First-principles data

LaIrGe3 (lanthanum iridium germanide) (I4mm), element: La; PBEsol, harmonic; lowest optical phonon at Γ (negative if imaginary) by PBEsol: 94 cm⁻¹; highest phonon at Γ without the LO shift by PBEsol: 261 cm⁻¹; lowest phonon among the waves that double the cell (negative if imaginary) by PBEsol: 58 cm⁻¹; most imaginary phonon (negative, or 0 if there is none) by PBEsol: 0 cm⁻¹; top of the phonon spectrum by PBEsol: 281 cm⁻¹; mean phonon frequency by PBEsol: 148 cm⁻¹
Sc2CSb (P6_3/mmc); PBEsol, harmonic; lowest optical phonon at Γ (negative if imaginary) by PBEsol: 60 cm⁻¹; highest phonon at Γ without the LO shift by PBEsol: 539 cm⁻¹; lowest phonon among the waves that double the cell (negative if imaginary) by PBEsol: 38 cm⁻¹; most imaginary phonon (negative, or 0 if there is none) by PBEsol: 0 cm⁻¹; top of the phonon spectrum by PBEsol: 572 cm⁻¹; mean phonon frequency by PBEsol: 268 cm⁻¹
Ca2IrH6 (calcium iridium hydride) (Fm-3m), element: H; PBEsol, harmonic; lowest optical phonon at Γ (negative if imaginary) by PBEsol: 165 cm⁻¹; highest phonon at Γ without the LO shift by PBEsol: 1791 cm⁻¹; lowest phonon among the waves that double the cell (negative if imaginary) by PBEsol: 73 cm⁻¹; most imaginary phonon (negative, or 0 if there is none) by PBEsol: 0 cm⁻¹; top of the phonon spectrum by PBEsol: 1791 cm⁻¹; mean phonon frequency by PBEsol: 754 cm⁻¹
KLa2CuSeS3 (Cmcm), element: K; PBEsol, harmonic; lowest optical phonon at Γ (negative if imaginary) by PBEsol: 32 cm⁻¹; highest phonon at Γ without the LO shift by PBEsol: 321 cm⁻¹; lowest phonon among the waves that double the cell (negative if imaginary) by PBEsol: 22 cm⁻¹; most imaginary phonon (negative, or 0 if there is none) by PBEsol: 0 cm⁻¹; top of the phonon spectrum by PBEsol: 329 cm⁻¹; mean phonon frequency by PBEsol: 151 cm⁻¹
BaHoNi2O5 (barium holmium nickel oxide) (P4/mmm); PBEsol, harmonic; lowest optical phonon at Γ (negative if imaginary) by PBEsol: 83 cm⁻¹; highest phonon at Γ without the LO shift by PBEsol: 528 cm⁻¹; lowest phonon among the waves that double the cell (negative if imaginary) by PBEsol: 54 cm⁻¹; most imaginary phonon (negative, or 0 if there is none) by PBEsol: 0 cm⁻¹; top of the phonon spectrum by PBEsol: 542 cm⁻¹; mean phonon frequency by PBEsol: 292 cm⁻¹
CaBe3Zn intermetallic (I4mm); PBEsol, harmonic; lowest optical phonon at Γ (negative if imaginary) by PBEsol: 105 cm⁻¹; highest phonon at Γ without the LO shift by PBEsol: 571 cm⁻¹; lowest phonon among the waves that double the cell (negative if imaginary) by PBEsol: -131 cm⁻¹; most imaginary phonon (negative, or 0 if there is none) by PBEsol: -131 cm⁻¹; top of the phonon spectrum by PBEsol: 576 cm⁻¹
LiNiZrN2 (lithium nickel zirconium nitride) (P3m1); PBEsol, harmonic; lowest optical phonon at Γ (negative if imaginary) by PBEsol: 173 cm⁻¹; highest phonon at Γ without the LO shift by PBEsol: 529 cm⁻¹; lowest phonon among the waves that double the cell (negative if imaginary) by PBEsol: 70 cm⁻¹; most imaginary phonon (negative, or 0 if there is none) by PBEsol: -88 cm⁻¹; top of the phonon spectrum by PBEsol: 602 cm⁻¹
Mg2Si (magnesium silicide) (Fm-3m); PBEsol, harmonic; lowest optical phonon at Γ (negative if imaginary) by PBEsol: 259 cm⁻¹; highest phonon at Γ without the LO shift by PBEsol: 281 cm⁻¹; lowest phonon among the waves that double the cell (negative if imaginary) by PBEsol: 116 cm⁻¹; most imaginary phonon (negative, or 0 if there is none) by PBEsol: 0 cm⁻¹; top of the phonon spectrum by PBEsol: 345 cm⁻¹; mean phonon frequency by PBEsol: 224 cm⁻¹ [experimental value: highest zone-centre phonon = 266.9 cm⁻¹ (300 K, infrared-active TO mode)]
PrPd2Bi intermetallic (Fm-3m); PBEsol, harmonic; lowest optical phonon at Γ (negative if imaginary) by PBEsol: 67 cm⁻¹; highest phonon at Γ without the LO shift by PBEsol: 127 cm⁻¹; lowest phonon among the waves that double the cell (negative if imaginary) by PBEsol: -41 cm⁻¹; most imaginary phonon (negative, or 0 if there is none) by PBEsol: -41 cm⁻¹; top of the phonon spectrum by PBEsol: 139 cm⁻¹
PrCdCo2O6 (praseodymium cadmium cobalt oxide) (R32); PBEsol, harmonic; lowest optical phonon at Γ (negative if imaginary) by PBEsol: 39 cm⁻¹; highest phonon at Γ without the LO shift by PBEsol: 599 cm⁻¹; lowest phonon among the waves that double the cell (negative if imaginary) by PBEsol: -27 cm⁻¹; top of the phonon spectrum by PBEsol: 599 cm⁻¹
PrAlO3 (praseodymium aluminum oxide) (R-3c); PBEsol, harmonic; lowest optical phonon at Γ (negative if imaginary) by PBEsol: 51 cm⁻¹; highest phonon at Γ without the LO shift by PBEsol: 753 cm⁻¹; lowest phonon among the waves that double the cell (negative if imaginary) by PBEsol: 80 cm⁻¹; most imaginary phonon (negative, or 0 if there is none) by PBEsol: 0 cm⁻¹; top of the phonon spectrum by PBEsol: 754 cm⁻¹; mean phonon frequency by PBEsol: 377 cm⁻¹
Ni3PbBiS2 (nickel lead bismuth sulfide) (R-3m); PBEsol, harmonic; lowest optical phonon at Γ (negative if imaginary) by PBEsol: 56 cm⁻¹; highest phonon at Γ without the LO shift by PBEsol: 380 cm⁻¹; lowest phonon among the waves that double the cell (negative if imaginary) by PBEsol: 35 cm⁻¹; most imaginary phonon (negative, or 0 if there is none) by PBEsol: 0 cm⁻¹; top of the phonon spectrum by PBEsol: 383 cm⁻¹; mean phonon frequency by PBEsol: 168 cm⁻¹
PuCo3B2 (plutonium cobalt boride) (P6/mmm); PBEsol, harmonic; lowest optical phonon at Γ (negative if imaginary) by PBEsol: 120 cm⁻¹; highest phonon at Γ without the LO shift by PBEsol: 656 cm⁻¹; lowest phonon among the waves that double the cell (negative if imaginary) by PBEsol: 42 cm⁻¹; most imaginary phonon (negative, or 0 if there is none) by PBEsol: 0 cm⁻¹; top of the phonon spectrum by PBEsol: 716 cm⁻¹; mean phonon frequency by PBEsol: 294 cm⁻¹
Rh2CuSb (rhodium copper antimonide) (I4/mmm), element: Sb; PBEsol, harmonic; lowest optical phonon at Γ (negative if imaginary) by PBEsol: 115 cm⁻¹; highest phonon at Γ without the LO shift by PBEsol: 217 cm⁻¹; lowest phonon among the waves that double the cell (negative if imaginary) by PBEsol: -41 cm⁻¹; most imaginary phonon (negative, or 0 if there is none) by PBEsol: -41 cm⁻¹; top of the phonon spectrum by PBEsol: 236 cm⁻¹
ThRhP (thorium rhodium phosphide) (I4_1md); PBEsol, harmonic; lowest optical phonon at Γ (negative if imaginary) by PBEsol: 51 cm⁻¹; highest phonon at Γ without the LO shift by PBEsol: 368 cm⁻¹; lowest phonon among the waves that double the cell (negative if imaginary) by PBEsol: 12 cm⁻¹; most imaginary phonon (negative, or 0 if there is none) by PBEsol: 0 cm⁻¹; top of the phonon spectrum by PBEsol: 375 cm⁻¹; mean phonon frequency by PBEsol: 164 cm⁻¹
LiTcB4 (lithium technetium boride) (Immm); PBEsol, harmonic; lowest optical phonon at Γ (negative if imaginary) by PBEsol: 282 cm⁻¹; highest phonon at Γ without the LO shift by PBEsol: 958 cm⁻¹; lowest phonon among the waves that double the cell (negative if imaginary) by PBEsol: 115 cm⁻¹; most imaginary phonon (negative, or 0 if there is none) by PBEsol: 0 cm⁻¹; top of the phonon spectrum by PBEsol: 998 cm⁻¹; mean phonon frequency by PBEsol: 524 cm⁻¹
Tm2CuNiO6 (thulium copper nickel oxide) (R3); PBEsol, harmonic; lowest optical phonon at Γ (negative if imaginary) by PBEsol: 109 cm⁻¹; highest phonon at Γ without the LO shift by PBEsol: 605 cm⁻¹; lowest phonon among the waves that double the cell (negative if imaginary) by PBEsol: 48 cm⁻¹; most imaginary phonon (negative, or 0 if there is none) by PBEsol: 0 cm⁻¹; top of the phonon spectrum by PBEsol: 610 cm⁻¹; mean phonon frequency by PBEsol: 325 cm⁻¹
Mg2NiPdSb2 (magnesium nickel palladium antimonide) (P-4m2); PBEsol, harmonic; lowest optical phonon at Γ (negative if imaginary) by PBEsol: 108 cm⁻¹; highest phonon at Γ without the LO shift by PBEsol: 263 cm⁻¹; lowest phonon among the waves that double the cell (negative if imaginary) by PBEsol: 64 cm⁻¹; most imaginary phonon (negative, or 0 if there is none) by PBEsol: 0 cm⁻¹; top of the phonon spectrum by PBEsol: 269 cm⁻¹; mean phonon frequency by PBEsol: 166 cm⁻¹
Pd2AgH2 (palladium silver hydride) (I4/mmm), element: H; PBEsol, harmonic; lowest optical phonon at Γ (negative if imaginary) by PBEsol: 91 cm⁻¹; highest phonon at Γ without the LO shift by PBEsol: 528 cm⁻¹; lowest phonon among the waves that double the cell (negative if imaginary) by PBEsol: 51 cm⁻¹; most imaginary phonon (negative, or 0 if there is none) by PBEsol: 0 cm⁻¹; top of the phonon spectrum by PBEsol: 684 cm⁻¹; mean phonon frequency by PBEsol: 265 cm⁻¹
half-Heusler NbIrGe, element: Ge; PBEsol, harmonic; lowest optical phonon at Γ (negative if imaginary) by PBEsol: 200 cm⁻¹; highest phonon at Γ without the LO shift by PBEsol: 221 cm⁻¹; lowest phonon among the waves that double the cell (negative if imaginary) by PBEsol: 98 cm⁻¹; most imaginary phonon (negative, or 0 if there is none) by PBEsol: 0 cm⁻¹; top of the phonon spectrum by PBEsol: 270 cm⁻¹; mean phonon frequency by PBEsol: 184 cm⁻¹
LiTaB4 (P6/mmm); PBEsol, harmonic; lowest optical phonon at Γ (negative if imaginary) by PBEsol: 253 cm⁻¹; highest phonon at Γ without the LO shift by PBEsol: 900 cm⁻¹; lowest phonon among the waves that double the cell (negative if imaginary) by PBEsol: 41 cm⁻¹; most imaginary phonon (negative, or 0 if there is none) by PBEsol: 0 cm⁻¹; top of the phonon spectrum by PBEsol: 914 cm⁻¹; mean phonon frequency by PBEsol: 509 cm⁻¹
NaY2AgS4 (sodium yttrium silver sulfide) (P2/m), element: Ag; PBEsol, harmonic; lowest optical phonon at Γ (negative if imaginary) by PBEsol: -22 cm⁻¹; highest phonon at Γ without the LO shift by PBEsol: 283 cm⁻¹; lowest phonon among the waves that double the cell (negative if imaginary) by PBEsol: -27 cm⁻¹; most imaginary phonon (negative, or 0 if there is none) by PBEsol: -27 cm⁻¹; top of the phonon spectrum by PBEsol: 315 cm⁻¹
Li3Be4Si4 (lithium beryllium silicide) (I4/mmm), element: Li; PBEsol, harmonic; lowest optical phonon at Γ (negative if imaginary) by PBEsol: 117 cm⁻¹; highest phonon at Γ without the LO shift by PBEsol: 532 cm⁻¹; lowest phonon among the waves that double the cell (negative if imaginary) by PBEsol: 61 cm⁻¹; most imaginary phonon (negative, or 0 if there is none) by PBEsol: 0 cm⁻¹; top of the phonon spectrum by PBEsol: 561 cm⁻¹; mean phonon frequency by PBEsol: 321 cm⁻¹
Pb2MgTeO6 (R-3), element: Te; PBEsol, harmonic; lowest optical phonon at Γ (negative if imaginary) by PBEsol: -13 cm⁻¹; highest phonon at Γ without the LO shift by PBEsol: 722 cm⁻¹; lowest phonon among the waves that double the cell (negative if imaginary) by PBEsol: 15 cm⁻¹; most imaginary phonon (negative, or 0 if there is none) by PBEsol: -22 cm⁻¹; top of the phonon spectrum by PBEsol: 723 cm⁻¹ [experimental value: Pb2MgTeO6 (Fm-3m): highest zone-centre phonon = 761 cm⁻¹ (powder, Raman)]
ScAuSi (scandium gold silicide) (F-43m), element: Au; PBEsol, harmonic; lowest optical phonon at Γ (negative if imaginary) by PBEsol: 220 cm⁻¹; highest phonon at Γ without the LO shift by PBEsol: 268 cm⁻¹; lowest phonon among the waves that double the cell (negative if imaginary) by PBEsol: 68 cm⁻¹; most imaginary phonon (negative, or 0 if there is none) by PBEsol: 0 cm⁻¹; top of the phonon spectrum by PBEsol: 318 cm⁻¹; mean phonon frequency by PBEsol: 200 cm⁻¹
half-Heusler TiIrSb (F-43m), element: Sb; PBEsol, harmonic; lowest optical phonon at Γ (negative if imaginary) by PBEsol: 194 cm⁻¹; highest phonon at Γ without the LO shift by PBEsol: 228 cm⁻¹; lowest phonon among the waves that double the cell (negative if imaginary) by PBEsol: 87 cm⁻¹; most imaginary phonon (negative, or 0 if there is none) by PBEsol: 0 cm⁻¹; top of the phonon spectrum by PBEsol: 285 cm⁻¹; mean phonon frequency by PBEsol: 181 cm⁻¹
NaLiNiH4 (sodium lithium nickel hydride) (Pmmm); PBEsol, harmonic; lowest optical phonon at Γ (negative if imaginary) by PBEsol: 132 cm⁻¹; highest phonon at Γ without the LO shift by PBEsol: 1857 cm⁻¹; lowest phonon among the waves that double the cell (negative if imaginary) by PBEsol: 41 cm⁻¹; most imaginary phonon (negative, or 0 if there is none) by PBEsol: 0 cm⁻¹; top of the phonon spectrum by PBEsol: 1882 cm⁻¹; mean phonon frequency by PBEsol: 695 cm⁻¹
CdZnTe2 (cadmium zinc telluride) (R3m); PBEsol, harmonic; lowest optical phonon at Γ (negative if imaginary) by PBEsol: 34 cm⁻¹; highest phonon at Γ without the LO shift by PBEsol: 175 cm⁻¹; lowest phonon among the waves that double the cell (negative if imaginary) by PBEsol: 26 cm⁻¹; most imaginary phonon (negative, or 0 if there is none) by PBEsol: 0 cm⁻¹; top of the phonon spectrum by PBEsol: 191 cm⁻¹; mean phonon frequency by PBEsol: 112 cm⁻¹
Sc4Au3In intermetallic (Im-3m); PBEsol, harmonic; lowest optical phonon at Γ (negative if imaginary) by PBEsol: -37 cm⁻¹; highest phonon at Γ without the LO shift by PBEsol: 265 cm⁻¹; lowest phonon among the waves that double the cell (negative if imaginary) by PBEsol: -9 cm⁻¹; most imaginary phonon (negative, or 0 if there is none) by PBEsol: -37 cm⁻¹; top of the phonon spectrum by PBEsol: 265 cm⁻¹
LaAu2Si2 (lanthanum gold silicide) (I4/mmm), element: Au; PBEsol, harmonic; lowest optical phonon at Γ (negative if imaginary) by PBEsol: 64 cm⁻¹; highest phonon at Γ without the LO shift by PBEsol: 417 cm⁻¹; lowest phonon among the waves that double the cell (negative if imaginary) by PBEsol: 52 cm⁻¹; most imaginary phonon (negative, or 0 if there is none) by PBEsol: 0 cm⁻¹; top of the phonon spectrum by PBEsol: 417 cm⁻¹; mean phonon frequency by PBEsol: 162 cm⁻¹
CsI3 (R-3m), element: Cs; PBEsol, harmonic; lowest optical phonon at Γ (negative if imaginary) by PBEsol: 34 cm⁻¹; highest phonon at Γ without the LO shift by PBEsol: 138 cm⁻¹; lowest phonon among the waves that double the cell (negative if imaginary) by PBEsol: 5 cm⁻¹; most imaginary phonon (negative, or 0 if there is none) by PBEsol: 0 cm⁻¹; top of the phonon spectrum by PBEsol: 172 cm⁻¹; mean phonon frequency by PBEsol: 58 cm⁻¹ [experimental value: CsI3 (Pnma): highest zone-centre phonon = 149 cm⁻¹ (far-IR spectroscopy)]
ThS (thorium sulfide) (Fm-3m), element: Th; PBEsol, harmonic; lowest optical phonon at Γ (negative if imaginary) by PBEsol: 293 cm⁻¹; highest phonon at Γ without the LO shift by PBEsol: 293 cm⁻¹; lowest phonon among the waves that double the cell (negative if imaginary) by PBEsol: 71 cm⁻¹; most imaginary phonon (negative, or 0 if there is none) by PBEsol: 0 cm⁻¹; top of the phonon spectrum by PBEsol: 318 cm⁻¹; mean phonon frequency by PBEsol: 194 cm⁻¹